First-principles data

Formula & Space group & Case & Functional & Remark & Result \\
\hline
Cu2IrO3 & C2/m, no. 12 & compare: mixture & RPBE & - & volume in RPBE 12.58 Å³ per atom; formation energy in RPBE -0.367 eV per atom; largest moment on an atom in RPBE 0.60 μB \\
CsReCl4 & P4/mmm & - & r2SCAN+rVV10 & - & largest atomic moment 0.68 μB; magnetisation 0.00 T \\
CoCs3CuO4 & Immm, no. 71 & - & DFT (r2SCAN) & - & volume 25.3 Å³ per atom \\
LiNaO3Si & P21, no. 4 & - & DFT (r2SCAN) & - & volume 11.1 Å³ per atom \\
CoGeZn & Pnma, no. 62 & - & DFT (r2SCAN) & - & formation energy 0.06 eV per atom \\
MgMnSn & P4/nmm, no. 129 & - & r2SCAN+rVV10 & - & magnetic moment 0.00 μB per atom \\
Ru3S2Sn2 & R-3m, no. 166 & - & DFT (r2SCAN) & - & density 8.15 g/cm³; cohesive energy 4.77 eV/atom; states at Fermi level 0.37 per eV per atom \\
Co3GeSi2 & P21, no. 4 & - & DFT-PBEsol & - & formation energy -0.57 eV per atom \\
Li2BaMg2Ge2 & R-3m & - & hybrid DFT (HSE06) & - & computed band gap 0.00 eV \\
Cd4MnTe5 & I-4, no. 82 & - & r2SCAN+rVV10 & - & formation energy -0.52 eV per atom \\
zinc-blende CoO & F-43m & element: Co & PBEsol+U+V (U and V by linear response) & - & largest moment of an atom by PBEsol+U+V 2.46 μB \\
Co2O(AsO4) & C2/c & - & r2SCAN+U & - & largest altermagnetic splitting 0.32 eV; mean altermagnetic splitting 0.063 eV; lead of the best altermagnetic order over the best other 68.8 meV per magnetic atom \\
AgI5Li4 & I-4, no. 82 & - & r2SCAN+rVV10 & - & magnetic moment 0.00 μB per atom \\
Pb3FeAs8O24 & P-31m & - & r2SCAN+U+rVV10 & the magnetic order is undecided & largest atomic moment 3.66 μB; magnetisation 0.11 T; lead of parallel spins over the best other order 0.0 meV per magnetic atom \\
NbRb3S2Se2 & Fmm2, no. 42 & - & hybrid DFT (HSE06) & - & computed band gap 2.93 eV \\
Ag2GeKTe4 & I-42m, no. 121 & - & DFT (r2SCAN) & - & magnetic moment 0.00 μB per atom \\
Tl4Pb3P4S15 & P1 & - & DFT (r2SCAN) & - & density 4.67 g/cm³; cohesive energy 3.36 eV/atom \\
O6RuSr2Y & P1, no. 1 & - & DFT (r2SCAN) & - & volume 13.8 Å³ per atom \\
SmAg2Sn2 & I4/mmm & - & the Hubbard-I limit (on PBEsol, with multiplets scaled to measurement) & - & height of the empty 4f level above the Fermi level 0.27 eV; valence of the lanthanide in the Hubbard-I limit 3 \\
AgC2Cs3N2 & P-3m1, no. 164 & - & hybrid DFT (HSE06) & - & computed least direct gap 2.63 eV \\
IrMnPt & P4mm, no. 99 & - & DFT (r2SCAN) & - & density 16.93 g/cm³; energy above competing phases 86 meV/atom; cohesive energy 5.77 eV/atom; states at Fermi level 0.49 per eV per atom \\
NaTa3O8 & Ibam & - & DFT (r2SCAN) & - & computed band gap 3.22 eV \\
AuLaPt & Pnma, no. 62 & - & r2SCAN+rVV10 & - & volume 22.2 Å³ per atom \\
Ba2BiCoO6 & I4/mmm, no. 139 & - & PBE+U & - & largest atomic moment 2.70 μB; magnetisation 0.00 T; lead of parallel spins over the best other order -136 meV per magnetic atom \\